Calculated properties

Formula	Symmetry	Method	Calculated band gap E$_{g}$ [eV]	measured
Zn2HfO4	P4322	HSE06	4.64	-
chalcopyrite AgInTe$_{2}$	-	QSGW	1.33	band gap = 0.96 eV
Sr(N$_{3}$)$_{2}$	#70	HSE06	5.00	-
NaHgSb	#186	HSE06	0.00	-
Li$_{4}$ZnN$_{2}$	#71	HSE06	1.67	-
Zr2Ir3Si5	Ibam	HSE06	0.00	-
BaMg2Al2N4	Cm	HSE06	3.34	-
Si$_{2}$Te	#59	r²SCAN+rVV10	0.00	-
ilmenite-type MgMnO$_{3}$	-	HSE06	4.29	-
Cs$_{3}$AuPb$_{4}$	#59	HSE06	0.86	-
HgAu$_{2}$SiSe$_{2}$S$_{2}$	#5	HSE06	2.29	-
LaGaSe$_{2}$	#166	HSE06	1.39	-
Nb$_{4}$VO$_{12}$	#1	r²SCAN+U	1.58	-
RbKS	#62	HSE06	3.41	-
ordered Mg$_{0.25}$Cd$_{0.75}$Te	#38	HSE06	1.83	-
CoSeO4·5H2O	P-1	HSE06	4.38	-